Crystal  Space group  System  Method  Result  measured
PtNi4CuAl6  Pm  -  GGA-PBE  formation energy -0.63 eV atom⁻¹  -
orthorhombic lanthanum orthotantalate  -  (001) in-plane biaxial strain of -3.6%  GGA-PBE  length of lattice vector a 3.829 Å; b 14.45 Å; c 5.901 Å; density 7.807 g cm⁻³; avg. NN distance rNN 2.018 Å; d_min(Ta–first shell) 1.887 Å  LaTaO4 (Cmc21): a = 3.946, b = 14.706, c = 5.664 Å (diffraction, on the paper's own axes)
CSi7  P-43m  -  GFN1-xTB (tight binding)  electronic density of states near the Fermi level (within about 0.2 eV) 0.141 states/eV per atom  -
Sn3Si3C2Ge4  Pmm2  (100) in-plane biaxial strain of +1%  LDA  electronic density of states near the Fermi level (within about 0.4 eV) 0.155 states/eV per atom  -